Simulation summary

Task: estimate the MACE-MPA-0 (machine-learned potential) result for fcc copper.
Answer: bulk modulus 131 GPa
As measured, it has a bulk modulus of 137 GPa.

Q: What does r²SCAN give for NiNbMo2 (Fm-3m) (on the lattice of TiNbMo2)?
A: The bulk modulus is 156 GPa.

Q: What does PET-OMat-S (machine-learned potential) give for β1-Cu3Al (Fm-3m)?
A: The bulk modulus is 132 GPa.

Q: What does MACE-MPA-0 (machine-learned potential) give for alpha-hafnium metal?
A: The bulk modulus is 119 GPa.
In experiments on it, the bulk modulus is 109 GPa (300 K).

Q: What does SevenNet-l3i5 (machine-learned potential) give for Sc2SnO5 (Pnma)?
A: The bulk modulus is 83 GPa.

Q: What does PET-OMat-S (machine-learned potential) give for Pb5Ge11 (P3m1)?
A: The bulk modulus is 42 GPa.

Task: estimate the Stillinger-Weber (force field) result for Zn4SSeTe2 (P3m1).
Answer: bulk modulus 86 GPa

Q: What does GGA-PBEsol give for HfWN2 (P-6m2)?
A: The bulk modulus is 315 GPa.

Q: What does SevenNet-l3i5+D3(BJ) (machine-learned potential) give for Cu2ZnSnS3Se (C2)?
A: The bulk modulus is 71 GPa.

Q: What does RPBE give for PtAu (R-3m)?
A: The bulk modulus is 180 GPa.

Task: estimate the GFN1-xTB (tight binding) result for hexagonal-diamond Ge (P63/mmc) (started as lonsdaleite).
Answer: bulk modulus 70 GPa
Experiment gives Ge (Fd-3m) a bulk modulus of 75.2 GPa (single crystal, 298 K, from single-crystal stiffnesses).

Q: What does MACE-MPA-0 (machine-learned potential) give for Cd6SSe4Te (P3m1)?
A: The bulk modulus is 39 GPa.